r2SCAN, without spin-orbit coupling, over all directions run on K₃SbSe₄ [R3c] finished: CBM effective mass = 0.86 m_0
r2SCAN run on Pd₅In₃ [Pbam] finished: mass per unit volume = 10.88 g/cc, energy above the convex hull of competing phases = -1 meV atom⁻¹, cohesive energy of the solid = 4.04 eV/atom, total density of states (TDOS) at E_F = 0.41 per eV per atom
r2SCAN run on Sr₅In₃ [I4/mcm] finished: bulk modulus K = 24 GPa
r2SCAN+rVV10 run on Mg₃TeSe₂ [Cc] finished: E_b (hydrogenic donor) = 64.3 meV, effective donor Bohr radius a_D = 16.2 angstrom, static dielectric constant for point-charge screening = 6.9
r2SCAN run on Pt2Ge3 [Pnma], (201) surface finished: work function Φ = 4.7 eV
r2SCAN run on Nb5W2 [I4/mmm] finished: mass per unit volume = 11.42 g/cc, energy above the convex hull of competing phases = 19 meV atom⁻¹, cohesive energy of the solid = 6.89 eV/atom, total density of states (TDOS) at E_F = 0.97 per eV per atom
r2SCAN run on Er₂OsAl₃ [P6₃/mmc] finished: shear modulus G = 74 GPa, Young's modulus E = 183 GPa
r2SCAN run on Rh2O3(II)-type Al₂O₃ finished: bulk modulus K = 256 GPa [expt.: Al2O3 (phase not stated): bulk modulus = 252 GPa (300 K)]
r2SCAN run on Cd₂SeO₅ [C2/c] finished: E_f = -1.0 eV/atom
PBEsol run on Ta2Mo2C3 [C2/m] finished: magnetic moment = 0.0 Bohr magnetons per atom
RPBE run on skutterudite RuSb₃(100) surface, slab: large finished: DFT (RPBE) adsorption energy for H* = 0.02 eV
r2SCAN, from the Fermi surface run on MnCo₈ [I4/mmm] finished: mean plasma frequency = 6.26 eV
the study of doping limits (r2SCAN, against HSE06's band edges) run on Li₃PS₄ [I4̄2m] finished: n-type doping limit below the conduction band minimum = 1.59 eV, p-type doping limit above the VBM = 0.82 eV, higher of the two doping limits, each measured into the gap from its band edge = 1.59 eV
r2SCAN run on Bi₂WO₆ [Aea2] finished: E_f = -1.8 eV/atom [expt.: Bi2WO6 (Pca21): formation enthalpy = -1441 kJ/mol (oxide-melt solution calorimetry)]
r2SCAN run on Co₇NiSi₁₆ [Fm3̄m], Cᵢ defect (remark: with one Co atom pushed out of its site, with the framework broken) finished: binding energy of a single interstitial C atom = -3.10 eV
the study of doping limits (r2SCAN, against HSE06's band edges) run on CuHg₂GaS₄ [I4̄] finished: n-type doping limit below the conduction band minimum = -0.09 eV, p-type doping limit above the VBM = 0.25 eV
HSE06 run on Zn₂SnS₄ [I4̄2m] finished: computed band gap = 2.8 eV
the study of doping limits (r2SCAN, against HSE06's band edges) run on ordered Hg₀.₂₅Cd₀.₇₅O [Pmn2₁] finished: n-type doping limit below the conduction band minimum = -1.59 eV, p-type doping limit above the VBM = 0.79 eV
r2SCAN run on Pd2Ag4Zn [I4/mmm] finished: mass per unit volume = 10.54 g/cc, energy above the convex hull of competing phases = -1 meV atom⁻¹, cohesive energy of the solid = 3.24 eV/atom, total density of states (TDOS) at E_F = 0.24 per eV per atom
r2SCANh run on Cu16SbP15N32 [I-4] finished: mean atomic volume = 10 Å^3/atom
r2SCAN run on SmRh₃Si₂ [P6/mmm] finished: E_f = -1.1 eV/atom
r2SCAN run on MnFeGa₂ [I4/mmm] finished: bulk modulus K = 121 GPa
HSE06 run on ordered Mg₀.₅Hg₀.₅Te [R3m] finished: computed band gap = 1.0 eV
r2SCAN+rVV10 run on Ba3ScSb3 [R3c] finished: shear modulus G = 20 GPa, Young's modulus E = 51 GPa
band alignment (HSE06, as a correction to r2SCAN+rVV10) run on CdGaSbTe [Pmn21], (010) surface, against: TiO2 finished: HSE06 conduction band offset at the most stable surface relative to rutile TiO₂ = 1.27 eV, HSE06 valence band offset E_v(rutile TiO₂) − E_v(material) = -3.42 eV, min(CBO, VBO) with respect to rutile TiO₂ (HSE06) = -3.42 eV
r2SCAN run on Li₃LaP₂(011̄2) surface [P3̄m1] finished: surface formation energy = 0.8 J m⁻²
r2SCAN run on Lu2Mn3Si5 [P4/mnc] finished: E_f = -0.6 eV/atom
r2SCAN+rVV10 run on AgAl₃As₂Te₂ [P4̄m2] finished: mass per unit volume = 4.69 g/cc, energy above the convex hull of competing phases = 32 meV atom⁻¹, cohesive energy of the solid = 3.66 eV/atom
r2SCAN run on LiDyO₂ [Pnma] (remark: 4f moments left out) finished: magnetic moment = 0.0 Bohr magnetons per atom
PBEsol run on Ta₂BS [P6₃/mmc] finished: shear modulus G = 132 GPa, Young's modulus E = 328 GPa
HSE06 run on Te₄O₉ [R3̄] finished: computed band gap = 3.6 eV
r2SCAN run on Cu2CdGeSeS3 [Cm], neutral S vacancy, S-rich finished: formation energy E_f = 2.1 eV